* PbSi6C4Ge3 in R3m: PET-OMAD-S (machine-learned potential) mean atomic volume 14.7 A^3/atom
* CsCl-type CsAu in Pm-3m, -1.2% uniaxial strain along [001]: GGA-PBE mean atomic volume 41.5 A^3/atom; vs expt.: unstrained CsAu (Pm-3m): volume 38.71 Å³/atom (diffraction)